At the r²SCAN level, Mn2AlGe (I4mm) (+2% uniaxial strain along [110]) shows a calculated VBM–CBM gap of 0.00 eV.
At the r²SCAN level, trigonal ordered Mg₀.₂₅Cd₀.₇₅S₀.₇₅Se₀.₂₅ (P3m1, no. 156) (at 4 GPa) shows a calculated VBM–CBM gap of 1.65 eV.
At the DD-RSH-CAM level, AgAlO2 (P63/mmc) (+0.75% uniaxial strain along [1-100]) shows a calculated VBM–CBM gap of 3.45 eV. Experiment gives unstrained AgAlO2 (Pna21) a band gap of 2.95 eV (powder).
According to LDA, rhombohedral ordered ZnSe₀.₈Te₀.₂ (R3m, no. 160) has a calculated VBM–CBM gap of 0.43 eV.
At the HSE12s level, tetragonal AlSr₂O₄ (I4/mmm, no. 139) shows a calculated VBM–CBM gap of 0.00 eV.
According to WC, trigonal ordered Sn₀.₂₅Ge₀.₁₂₅Si₀.₆₂₅ (P3m1, no. 156) (+1.6% biaxial strain in the (0001) plane, other dimensions held) has a calculated VBM–CBM gap of 0.00 eV.
According to HSE06, orthorhombic AlInCaS₄ (Cmcm, no. 63) has a calculated VBM–CBM gap of 2.55 eV.
At the HSE06 level, tetragonal InPd₅Sb (P4/mmm, no. 123) shows a calculated VBM–CBM gap of 0.00 eV.
According to HSE06+D3(BJ), monoclinic SiSeS (P2/m, no. 10) has a calculated VBM–CBM gap of 1.26 eV.
According to HSE06, YZn2Al (R-3m) (on the lattice of YPd2Al) has a calculated VBM–CBM gap of 0.00 eV.
According to r2SCAN+rVV10, TlCdFBr2 (P21/m) (+1% biaxial strain in the (001) plane) has a calculated VBM–CBM gap of 3.61 eV.
According to HSE06, Au3InSb2 (I4/mmm) has a calculated VBM–CBM gap of 0.00 eV.
According to HSE06, monoclinic yttrium scandate (P2₁/m, no. 11) (on the lattice of LaScO3) has a calculated VBM–CBM gap of 4.94 eV. Measurements on YScO3 (phase not stated) find a band gap of 5.8 eV (film, co-sputtered on Ge).
According to HISS+SOC, Ca4BiSeSI (I-4m2) has a calculated VBM–CBM gap of 1.57 eV.
At the GW (G0W0 from PBEsol) level, rhombohedral ordered LiMg₀.₅Hg₀.₅F₃ (R3, no. 146) shows a calculated VBM–CBM gap of 5.97 eV.
According to PBEsol+SOC, tetragonal ordered MgSe₀.₂Te₀.₈ (I4̄m2, no. 119) (-1% biaxial strain in the (001) plane) has a calculated VBM–CBM gap of 1.87 eV.